First-principles data

crystal	symmetry	case	method	result	lab value
InCuAg2	P3m1	pressure: 5 GPa	r2SCAN	unit-cell parameter a 2.944 Å; lattice parameter c 8.857 Å; D_calc 9.845 g/cm^3; average nearest-neighbor distance 2.720 Å; average distance from the In site to its 12 nearest neighbors 2.886 Å	-
Sn3Se4S2	-	sheet	PBEsol	unit-cell parameter a 6.485 Å; unit-cell edge length b 11.23 Å; average nearest-neighbor distance 2.630 Å; thickness excluding van der Waals radii 3.204 Å	-
WN	P63mc	+3% biaxial strain in the (0001) plane	r2SCAN	unit-cell parameter a 2.990 Å; lattice parameter c 6.304 Å; D_calc 13.46 g/cm^3; average nearest-neighbor distance 1.982 Å; minimum first-shell distance around W 1.982 Å; largest W–ligand distance in the first coordination shell 2.085 Å	unstrained WN (phase not stated): density = 15940 kg/m³
HgKAs	P6_3/mmc	-	PBEsol	unit-cell parameter a 4.531 Å; lattice parameter c 9.965 Å; D_calc 5.898 g/cm^3; average nearest-neighbor distance 2.948 Å	a = 4.506, c = 9.976 Å (diffraction)
CoRuMoNb	Pmmm	biaxial ε_∥ = -2.4%, (001) plane	PBE	unit-cell parameter a 3.628 Å; unit-cell edge length b 3.827 Å; lattice parameter c 4.092 Å; D_calc 10.20 g/cm^3; average nearest-neighbor distance 2.637 Å; minimum first-shell distance around Co 2.637 Å	-
Sc2PCl	Fmmm	at 9 GPa	r2SCAN	unit-cell parameter a 6.838 Å; unit-cell edge length b 7.425 Å; lattice parameter c 11.34 Å; D_calc 3.607 g/cm^3; average nearest-neighbor distance 2.549 Å; minimum first-shell distance around Cl 2.497 Å	-
ordered In0.5Ga0.5Bi	P3m1	-	PBEsol	unit-cell parameter a 4.601 Å; lattice parameter c 7.594 Å; D_calc 7.185 g/cm^3; average nearest-neighbor distance 2.790 Å	-
LiBaBi	P-62m	+1% uniaxial strain along [0001]	PBE	unit-cell parameter a 8.361 Å; lattice parameter c 5.127 Å; D_calc 5.669 g/cm^3; average nearest-neighbor distance 3.345 Å; minimum first-shell distance around Bi 3.243 Å; largest Bi–ligand distance in the first coordination shell 3.580 Å	-
diiron silicide (Fe2Si)	P6_3/mmc	-	PBEsol	unit-cell parameter a 3.969 Å; lattice parameter c 4.827 Å; D_calc 7.049 g/cm^3; average nearest-neighbor distance 2.332 Å; minimum first-shell distance around Si 2.291 Å; largest Si–ligand distance in the first coordination shell 2.590 Å	Fe2Si (phase not stated): density = 7 g/cm³
AlMg	P2/m	uniaxially strained by +1% along [001]	PBEsol	unit-cell parameter a 5.097 Å; unit-cell edge length b 2.979 Å; lattice parameter c 7.763 Å; D_calc 2.199 g/cm^3; average nearest-neighbor distance 2.900 Å; minimum first-shell distance around Mg 2.934 Å	-
MnCuBaF7	C2/c	-	PBE+U	unit-cell parameter a 9.365 Å; unit-cell edge length b 9.388 Å; lattice parameter c 7.791 Å; conventional unit cell angle β 122.7 °	-
Ga7Ni3Ho	R-3c	-	PBE	unit-cell parameter a 7.677 Å; lattice parameter c 20.39 Å	-
AgLuPF	R3m	-	PBE	unit-cell parameter a 4.143 Å; lattice parameter c 13.75 Å; D_calc 8.110 g/cm^3; average nearest-neighbor distance 2.451 Å	-
ordered Rb0.5Na0.5HO	Pm	biaxial ε_∥ = +2%, (001) plane	PBE	unit-cell parameter a 4.380 Å; unit-cell edge length b 4.212 Å; lattice parameter c 6.110 Å; D_calc 2.209 g/cm^3; average nearest-neighbor distance 1.506 Å; minimum first-shell distance around Rb 2.967 Å	-
TaScCl8	P2	biaxial ε_∥ = +2%, (001) plane	PBE+D3(BJ)	unit-cell parameter a 6.253 Å; D_calc 3.073 g/cm^3; average nearest-neighbor distance 2.342 Å; minimum first-shell distance around Cl 2.262 Å; largest Cl–ligand distance in the first coordination shell 2.561 Å; out-of-plane strain normal to (001) -0.700 %	-
Sn3NiSb	P4_2/mnm	-	PBE	unit-cell parameter a 10.98 Å; lattice parameter c 3.924 Å	-
LaGaO3	Imma	+0.75% uniaxial strain along [001]	PBE	unit-cell parameter a 5.536 Å; unit-cell edge length b 7.837 Å; lattice parameter c 5.640 Å; D_calc 6.966 g/cm^3; average nearest-neighbor distance 2.087 Å; minimum first-shell distance around La 2.394 Å	unstrained LaGaO3 (perovskite, Pnma): density = 7.208 g/cm³ (from unit-cell volume)
IrCoSr3O6	R-3c	biaxial ε_∥ = +3%, (0001) plane	PBEsol	unit-cell parameter a 9.837 Å; lattice parameter c 10.82 Å; D_calc 6.699 g/cm^3; average nearest-neighbor distance 2.165 Å; minimum first-shell distance around O 2.030 Å; largest O–ligand distance in the first coordination shell 2.149 Å	unstrained IrCoSr3O6 (R-3c): a = 9.621, c = 11.154 Å (X-ray powder diffraction)
In6ScLa	P4/mmm	biaxial ε_∥ = +2.4%, (001) plane	PBEsol	unit-cell parameter a 4.710 Å; lattice parameter c 8.948 Å; D_calc 7.300 g/cm^3; average nearest-neighbor distance 3.205 Å; minimum first-shell distance around In 3.163 Å; largest In–ligand distance in the first coordination shell 3.336 Å	-
stannite SnCdCu2Te4	-	pressure: 1.5 GPa	PBEsol	unit-cell parameter a 6.143 Å; lattice parameter c 12.17 Å; D_calc 6.282 g/cm^3; average nearest-neighbor distance 2.594 Å; minimum first-shell distance around Te 2.531 Å; largest Te–ligand distance in the first coordination shell 2.788 Å	SnCdCu2Te4 (tetragonal, I-42m) at ambient pressure: a = 6.198, c = 12.256 Å, density = 6.1318 g/cm³ (calculated from lattice parameters, X-ray diffraction)
In4Al2N5P	Cm	-	PBEsol	unit-cell parameter a 18.30 Å; unit-cell edge length b 3.411 Å; lattice parameter c 5.778 Å; D_calc 5.657 g/cm^3; average nearest-neighbor distance 2.070 Å; conventional unit cell angle β 91.78 °	-
DyCo2As2	P3221	-	PBE	unit-cell parameter a 6.601 Å; lattice parameter c 6.860 Å	-
IrGe	Pnma	biaxial ε_∥ = -1%, (001) plane	r2SCAN	unit-cell parameter a 5.514 Å; unit-cell edge length b 3.559 Å; lattice parameter c 6.340 Å; D_calc 14.14 g/cm^3; average nearest-neighbor distance 2.482 Å; minimum first-shell distance around Ir 2.482 Å	IrGe (orthorhombic MnP-type, Pnma): a = 5.605, b = 3.484, c = 6.296 Å (Pnma setting, single crystal X-ray diffraction, on the paper's own axes)
Au2Sc3CsTe6	C2/m	uniaxially strained by -0.75% along [010]	LDA	unit-cell parameter a 17.30 Å; unit-cell edge length b 4.115 Å; lattice parameter c 10.35 Å; D_calc 6.883 g/cm^3; average nearest-neighbor distance 2.853 Å; minimum first-shell distance around Sc 2.810 Å	-